rhombohedral Fe1 La2 Mg1 Se6 [R-3] | DFT (PBEsol) | mean atomic volume 22.5 Å³ per atom
Ca2Pd4InSn [P-3m1] | SevenNet-l3i5 (machine-learned potential) | mean atomic volume 21.1 Å³ per atom
hexagonal Ba1 Pt1 [P63/mmc] | SCAN+rVV10 | mean atomic volume 29.5 Å³ per atom; vs expt.: volume = 30.01 Å³/atom (293 K, diffraction)
cubic Al1 Co2 Zr1 [Pm-3m] | DFT (PBEsol) | mean atomic volume 13.6 Å³ per atom
orthorhombic Ag1 Ca1 Ga3 [Fmm2] | r2SCAN meta-GGA | mean atomic volume 19.9 Å³ per atom
Co3Ni3In2 [Fmmm] | SevenNet-0 (machine-learned potential) | mean atomic volume 13.1 Å³ per atom
Ge2Te3S [C2] | DFT (PBEsol) | mean atomic volume 29.6 Å³ per atom
monoclinic Pt4 S5 Se5 Zr1 [Cm] | r2SCAN+D3(BJ) | mean atomic volume 21.1 Å³ per atom
tetragonal Cl4 Mo1 O1 [I4] | vdW-DF-C09 | mean atomic volume 21.4 Å³ per atom
rhombohedral ordered NiSi0.125Ge0.875 [R3] | DFT (PBEsol) | mean atomic volume 12.5 Å³ per atom
Cd2Hg3Te5 [Imm2] | MACE-MPA-0 (machine-learned potential) | mean atomic volume 36.9 Å³ per atom
tetragonal P1 Ta2 [I4/mcm] | DFT (PBEsol) | mean atomic volume 15.3 Å³ per atom
tetragonal Cr1 N4 Ta4 W3 [I4mm] | r2SCAN meta-GGA | mean atomic volume 12.1 Å³ per atom
monoclinic Ag1 Pd5 [C2/m] | r2SCAN+SOC | mean atomic volume 15.3 Å³ per atom
trigonal Ag1 Cu2 Sc3 Se6 [P-31m] | r2SCAN meta-GGA | mean atomic volume 20.2 Å³ per atom
tetragonal ordered VMo0.5W0.5Pd4 [I4/mmm] | r2SCAN meta-GGA | mean atomic volume 14.7 Å³ per atom
rhombohedral Hg1 O2 Sr1 [R-3m] | HSE06 hybrid DFT | mean atomic volume 20.6 Å³ per atom; vs expt.: Hg1 O2 Sr1 (P3221): volume = 20.14 Å³/atom (diffraction)
monoclinic Ge5 S1 Se3 Sn1 Te2 [Cm] | PET-OMat-S (machine-learned potential) | mean atomic volume 26.0 Å³ per atom
tetragonal Au5 Cu1 Sn4 [I4] | DFT (PBEsol) | mean atomic volume 20.2 Å³ per atom
monoclinic Co4 Cu1 Ni4 Ru5 [Pm] | DFT (PBEsol) | mean atomic volume 11.7 Å³ per atom
trigonal Co4 Pd1 [P-3m1] | PET-OMat-S (machine-learned potential) | mean atomic volume 11.9 Å³ per atom
La6Pt4CuAuIn6 [P-62m] | PET-MAD-S 1.6 (machine-learned potential) | mean atomic volume 24.0 Å³ per atom
monoclinic Br4 Cl2 Lu1 Y1 [C2] | optB88-vdW | mean atomic volume 30.8 Å³ per atom
monoclinic ordered CdTe0.375Se0.5S0.125 [Cm] | DFT (PBEsol) | mean atomic volume 29.9 Å³ per atom
tetragonal La4 Mg3 Y1 [P4/mmm] | r2SCAN meta-GGA | mean atomic volume 32.6 Å³ per atom
FeCo10Ni [Pmm2] | HSE06 hybrid DFT (remark: doubtful: the cell isn't fully relaxed) | mean atomic volume 11.8 Å³ per atom
rhombohedral Al1 Ir3 Y2 [R-3m] | MACE-MPA-0 (machine-learned potential) | mean atomic volume 18.3 Å³ per atom
triclinic ordered KInAs0.25P0.75 [P1] | r2SCAN+D3(BJ) | mean atomic volume 29.0 Å³ per atom
In3Al2PAs4 [Imm2] | r2SCAN+D3(BJ) | mean atomic volume 25.2 Å³ per atom
half-Heusler LuPdBi [F-43m] | r2SCAN meta-GGA | mean atomic volume 24.1 Å³ per atom
orthorhombic Ca2 Ge1 S4 [Fddd] | SevenNet-l3i5 (machine-learned potential) | mean atomic volume 25.4 Å³ per atom
hexagonal In1 Ni3 [P63/mmc] | SevenNet-l3i5 (machine-learned potential) | mean atomic volume 13.1 Å³ per atom